{"compound": "Ba₂HoCu₂CoO₇", "space_group": "Pmmm, No. 47", "system": "nitrogen interstitial", "method": "r²SCAN+U", "remark": "4f moments left out", "binding energy of an extra nitrogen atom to the host lattice [eV]": -1.95, "relaxation volume of one N interstitial [Å3]": 22.1, "change in total magnetic moment of the cell on adding one N atom [μB]": 1}
{"compound": "Sc₅Te₃", "space_group": "P6₃/mcm, No. 193", "method": "r²SCAN+rVV10", "net spin moment [Bohr magnetons per atom]": 0.00}
{"compound": "Cu₇Zn₄Sn", "space_group": "P-1, No. 2", "method": "r2SCAN meta-GGA", "net spin moment [Bohr magnetons per atom]": 0.00}
{"compound": "W2Mo3", "space_group": "I4/mmm", "system": "(103) surface", "method": "r2SCAN meta-GGA", "γ_surf [J/m²]": 3.54}
{"compound": "Ba₃Ga₃N₅", "space_group": "C2/c, No. 15", "method": "G0W0 with spin-orbit coupling", "computed bandgap energy [eV]": 2.63}
{"compound": "Sr3MgSn3", "space_group": "Pmmn", "method": "r2SCAN meta-GGA", "E_f [eV per atom]": -0.73}
{"compound": "MgCoSi₂", "space_group": "Cmcm, No. 63", "system": "(041) slab, no spin", "method": "r2SCAN meta-GGA", "work function [eV]": 4.21}
{"compound": "silver(I) nitrite", "space_group": "Imm2, No. 44", "method": "r²SCAN+rVV10", "average volume per atom [Å3/atom]": 12.8, "experimental value": "volume = 14.10 Å³/atom (diffraction)"}
{"compound": "Zr₈In₄N₅", "space_group": "P3m1, No. 156", "system": "no spin", "method": "r2SCAN meta-GGA", "ρ [g/cm^3]": 7.25, "cohesive energy per atom [eV per atom]": 5.82, "DOS at the Fermi level [per eV per atom]": 0.355}
{"compound": "Zn4Ta2O9", "space_group": "P-3c1", "system": "Ti on Zn's site", "method": "the study of a defect (r²SCAN, against HSE06's band edges)", "E_form (mid-gap Fermi level, growth conditions favoring the defect) [eV]": -1.07}
{"compound": "TcNi₂", "space_group": "Immm, No. 71", "system": "(110) slab, no spin", "method": "r2SCAN meta-GGA", "γ_surf [J/m²]": 2.37}
{"compound": "Tb₄As₃Se", "space_group": "I4/mmm, No. 139", "method": "r²SCAN+rVV10", "remark": "100% if the elements aren't told apart", "fraction of the Wulff shape covered by the predominant {hkl} family [%]": 67}
{"compound": "LuBiO₂", "space_group": "R-3m, No. 166", "system": "lithium interstitial", "method": "r2SCAN meta-GGA", "binding energy of an extra lithium atom to the host lattice [eV]": 0.29, "voltage for inserting one lithium atom [V]": 0.29, "relaxation volume of one Li interstitial [Å3]": 8.5, "change in total magnetic moment of the cell on adding one Li atom [μB]": 0.00}
{"compound": "SrZn2P2", "space_group": "P-3m1", "method": "an optimally tuned hybrid (PBE-based, with a spin-orbit correction)", "computed lowest direct band gap minus fundamental band gap from the optimally tuned hybrid [eV]": 0.25}
{"compound": "ScZr3N4", "space_group": "Cmmm", "method": "r2SCAN meta-GGA", "compression modulus [GPa]": 251}
{"compound": "Hf2RuOs", "space_group": "Fm-3m", "system": "(331) surface", "method": "r²SCAN+rVV10", "γ_surf [J/m²]": 3.22}
{"compound": "Gd₃InN", "space_group": "Pm-3m, No. 221", "method": "r²SCAN+rVV10", "elongation of the equilibrium crystal shape": 1, "flatness of the Wulff polyhedron": 1, "fraction of the Wulff shape covered by the predominant {hkl} family [%]": 36, "mean surface energy of the equilibrium morphology [J/m²]": 1.399, "E_form (5 nm NP) [eV per atom]": -0.869, "particle sphericity from the Wulff construction": 0.97}
{"compound": "TBCCO-2234 (Tl-2234)", "method": "r2SCAN meta-GGA", "net spin moment [Bohr magnetons per atom]": 0.00}
{"compound": "Ba₂CaO₃", "space_group": "P-3m1, No. 164", "method": "r2SCAN meta-GGA", "compression modulus [GPa]": 84}
{"compound": "In5Ge", "space_group": "Cmmm", "method": "r²SCAN+rVV10", "ρ [g/cm^3]": 7.19, "energy relative to competing phases [meV/atom]": 98, "cohesive energy per atom [eV per atom]": 2.78, "DOS at the Fermi level [per eV per atom]": 0.43}
{"compound": "Rh₅AgZn₆", "space_group": "Immm, No. 71", "method": "r2SCAN meta-GGA", "E_f [eV per atom]": -0.41}
{"compound": "ordered AlSb₀.₇₅As₀.₂₅", "space_group": "P-43m, No. 215", "method": "r²SCAN+rVV10", "compression modulus [GPa]": 61}
{"compound": "PbGaO(BO₃)", "space_group": "Pnma, No. 62", "method": "HSE06 hybrid DFT", "E_f [eV per atom]": -1.96}
{"compound": "Be₃₆(CAsN)(CN₂)₃₅", "space_group": "Fmm2, No. 42", "method": "r2SCAN meta-GGA", "average volume per atom [Å3/atom]": 9.6}